First-principles data

ordered MoS0.75Se1.25 (Pm, No. 6) ([100] axis strained uniaxially by -1%) was studied in PBE+D3(BJ), where its d_max from S to its first coordination shell equals 2.404 angstrom and its mean ε_trans equals 0.191 %.

Experimentally, TaN (P6/mmm) has a volume of 11.31 Å³/atom (diffraction). δ-TaN (Fm-3m, No. 225) was studied in DFT-PBE, where its V/N equals 10.8 A^3/atom.

ScBa2NbO6 (P4/mmm, No. 123) (+1.6% equibiaxial strain in (001)) was studied in DFT (LDA), where its ΔE vs. the undeformed cell equals 7.686 meV per atom and its direction-averaged in-plane stress σip (positive for tension) equals 5.745 GPa.

Within GFN1-xTB (tight binding), ordered InP0.5As0.5 (P-4m2, No. 115) ([001] axis strained uniaxially by +0.75%) is found to have a ΔE vs. the undeformed cell of 0.170 meV per atom and a uniaxial stress σ (positive in tension) of 0.277 GPa.

Within vdW-DF-cx, GeBi2Sb2S7 (P3m1, No. 156) is found to have a hole effective mass (harmonic mean over directions) of 0.385 m_0.

SrC2-II (C2/c, No. 15) ([001] axis strained uniaxially by -3%) was studied in DFT (LDA) (remark: doubtful), where its hole effective mass (harmonic mean over directions) equals 3.615 m_0.

Within PET-OMat-S (machine-learned potential), CdMg2Sn (F-43m, No. 216) is found to have an elastic modulus C11 of 35.44 GPa, an elastic modulus C12 of 46.16 GPa and an elastic modulus C44 of 13.25 GPa.

Within GW (G₀W₀@PBEsol), rock-salt NaH (+2% equibiaxial strain in (001), other strain components zero) is found to have a computed electronic band gap of 5.84 eV.

Within DFT (LDA), TiAl (P-6m2, No. 187) (-3% equibiaxial strain in (0001)) is found to have a lowest optical phonon frequency at Γ (imaginary shown as negative) of 182.3 cm⁻¹.

In the lab, NaF (Fm-3m) shows a volume of 12.49 Å³/atom (341 K, diffraction). Within DFT (LDA), rock-salt NaF (Fm-3m, No. 225) is found to have a V/N of 11.5 A^3/atom.

In4Ga3AlN8 (P-4, No. 81) (+1% equibiaxial strain in (001)) was studied in DFT-PBEsol, where its lattice strain perpendicular to the (001) planes equals -1.270 %.

Within r²SCAN+D3(BJ), a sheet of In6Se5S is found to have an effective mass of electrons of 0.21 m_0.

When Pt (Fm-3m) is measured, the bulk modulus is 276 GPa (fcc, 298 K, annealed). Within EAM (force field), face-centered cubic Pt is found to have an incompressibility of 281 GPa.

Within DFT (r2SCAN), MgGeO2 (Pm, No. 6) (remark: doubtful) is found to have a hole effective mass (harmonic mean over directions) of 3.568 m_0.

AgCuBr2 (P-4m2, No. 115) was studied in HSE03, where its computed electronic band gap equals 1.95 eV.

Within WC, BaCaHf2O6 (Fm-3m) is found to have a computed electronic band gap of 3.53 eV.

Within DFT-PBE, GaB3As2Sb2 (P3m1, No. 156) is found to have an average DOS within approximately ±0.2 eV of the Fermi level of 0.045 states/eV per atom.

In the lab, Ga1.5Al0.5O3 (alloy, monoclinic beta, C2/m) shows a band gap of 5.15 eV (film, XPS energy loss onset). Within DFT (r2SCAN), ordered Ga1.5Al0.5O3 (Cm, No. 8) is found to have a computed lowest direct bandgap of 3.240 eV.

CoNiAl2 (P4/mmm, No. 123) (under 1.5 GPa) was studied in PET-OMAD-S (machine-learned potential), where its V/N equals 11.4 A^3/atom.

Al3P2As (P3m1, No. 156) (under +4.5% shear between [1-100] and [11-20]) was studied in DFT-PBEsol, where its ΔE vs. the undeformed cell equals 6.419 meV per atom and its σ_shear equals 2.149 GPa.

Y3InN4 (R-3m, No. 166) ([0001] axis strained uniaxially by -2.4%) was studied in DFT (r2SCAN), where its unit-cell parameter a equals 3.461 angstrom, its c-axis lattice parameter equals 32.26 angstrom, its ρ_calc equals 6.516 g cm⁻³, its ⟨dNN⟩ equals 2.401 angstrom, its shortest Y nearest-neighbour distance equals 2.388 angstrom and its d_max from Y to its first coordination shell equals 2.435 angstrom.

When unstrained SiC (3C, F-43m) is measured, the smallest direct gap is 6.0 eV (298 K). Within PBE0, wurtzite SiC (+1.5% equibiaxial strain in (0001), other strain components zero) is found to have a computed lowest direct bandgap of 5.553 eV.

HfGeSi4N8 (R3m, No. 160) (-3% equibiaxial strain in (10-10)) was studied in DFT-PBE, where its computed electronic band gap equals 1.47 eV.

SrGeO3 (R32, No. 155) (under 5 GPa) was studied in MACE-MPA-0 (machine-learned potential), where its lowest optical phonon frequency at Γ (imaginary shown as negative) equals -59.58 cm⁻¹.

In the lab, unstrained ZnO (P63mc) shows a band gap of 3.4 eV (0 K). Within RPBE, ZnO (P42/mnm) (+2% uniaxial strain along [001], other dimensions held) is found to have a computed lowest direct bandgap of 1.094 eV.

Within LAK, ordered Hf0.5Zr0.5N (P-6m2, No. 187) ([1-100] axis strained uniaxially by +0.5%) is found to have an average DOS within approximately ±0.2 eV of the Fermi level of 0.255 states/eV per atom, a ΔE vs. the undeformed cell of 0.385 meV per atom and a uniaxial stress σ (positive in tension) of 2.241 GPa.

Within DFT-PBEsol, ordered In0.5Ga0.5As (Cm, No. 8) is found to have a V/N of 25.4 A^3/atom.

MgZnO2 (P-4m2) (+2% biaxial strain in the (001) plane) was studied in rigid-ion Morse (force field), where its ΔE vs. the undeformed cell equals 1.733 meV per atom and its direction-averaged in-plane stress σip (positive for tension) equals 1.086 GPa.

WMo (Cmmm) was studied in PET-OMat-S (machine-learned potential), where its V/N equals 16.0 A^3/atom.

Ta3VO10 (Pm, No. 6) (under 5 GPa) was studied in hybrid DFT (HSE06), where its computed lowest direct bandgap equals 3.169 eV.

Within DFT-PBE, a sheet of BiSb5Te9 (+1% uniaxial strain in its plane, at right angles to a shortest lattice vector) is found to have a hole effective mass (harmonic mean over directions) of 0.678 m_0, a ΔE vs. the undeformed cell of 0.549 meV per atom and an in-plane uniaxial stress (+ tensile, − compressive) of 0.540 N/m.

Within DFT-PBE, B3AlAs2Bi2 (Cm, No. 8) is found to have a ρ_calc of 6.638 g cm⁻³, a ⟨dNN⟩ of 2.218 angstrom, a unit-cell parameter a of 12.94 angstrom, a b-axis length of 3.672 angstrom, a c-axis lattice parameter of 6.722 angstrom and a ∠(a, c) of the conventional cell of 100.6 degrees.